DFT results

With DFT-LDA, we obtain for AgGaSe2O8 in No. 12 ([001] axis strained uniaxially by +1.2%) (remark: doubtful) a mh* (harmonic average over directions) of 3.229 m_0.
Calculations on ZnPbHg6S8 in No. 6 with DFT (PBEsol) yield a theoretical density of 7.049 g/cc, a nearest-neighbor distance averaged over all atoms of 2.493 Å, a unit cell dimension a of 6.798 Å, a length of lattice vector b of 8.318 Å, a c-axis lattice parameter of 7.218 Å and a lattice parameter β (conventional cell) of 90.49 deg.
Calculations on InGa5P2As4 in No. 6 (biaxial ε∥ = +1.2%, (001) plane) with GFN1-xTB (tight binding) yield an energy relative to the unstrained structure of 2.485 meV atom⁻¹ and an average in-plane normal stress (+ tensile, − compressive) of 1.403 GPa.
Calculations on CdSnAs2 in Ama2 with WC yield a volume of 28.0 Å3/atom.
Calculations on TlSbF6 in No. 166 (initial space group C2/m) with DFT (PBEsol) yield a heat of formation of -2.26 eV/atom.
With r2SCAN meta-GGA, we obtain for Ba2LaTaO6 in No. 148 ([1-100] axis strained uniaxially by +0.75%) a volume of 16.2 Å3/atom.
Calculations on Zr2Si in I4/mmm with r2SCAN meta-GGA yield a volume of 19.5 Å3/atom. Experiment gives Zr2Si (I4/mcm) a volume of 19.29 Å³/atom (diffraction).
Calculations on TaNbSe5 in No. 12 with r2SCAN meta-GGA yield a heat of formation of -0.50 eV/atom.
Calculations on MoP2 in No. 36 (+1.5% [100] uniaxial strain, lateral dimensions fixed) with vdW-DF-cx yield a calculated VBM–CBM gap of 0.00 eV. When unstrained MoP2 (orthorhombic Cmc21) is measured, the band gap is 0 eV (metallic, no gap).
Calculations on SrAlBi2 in No. 123 with WC yield a density of states within about 0.2 eV of the Fermi energy of 0.416 states/eV per atom and a Fermi-surface average of vF of 8.237 10⁵ m/s.
With r2SCAN meta-GGA, we obtain for Cr2Rh3 in No. 139 a volume of 12.8 Å3/atom.
Calculations on HgO in No. 186 with DFT-LDA (remark: doubtful: it includes the strain energy of another functional's geometry) yield a heat of formation of -0.36 eV/atom. In the lab, HgO (Pnma) shows a formation enthalpy of -90.8 kJ/mol (298 K).